beta-Li3N (P63/mmc): calculated and measured properties

Lattice constant c
- calculated, LDA: 6.16 Å
- calculated, HSE06: 6.248 Å
- calculated, PBEsol: 6.27 Å
- calculated, r2SCAN: 6.275 Å
- expt.: 6.31 Å (experimental value quoted from Beister et al. 1988)
- expt.: 6.311 Å (powder, 293 K)
- expt.: 6.336 Å (293 K, powder X-ray diffraction)

Lattice constant a
- calculated, LDA: 3.458 Å
- calculated, HSE06: 3.506 Å
- calculated, PBEsol: 3.524 Å
- calculated, r2SCAN: 3.524 Å
- expt.: 3.552 Å (powder, 293 K)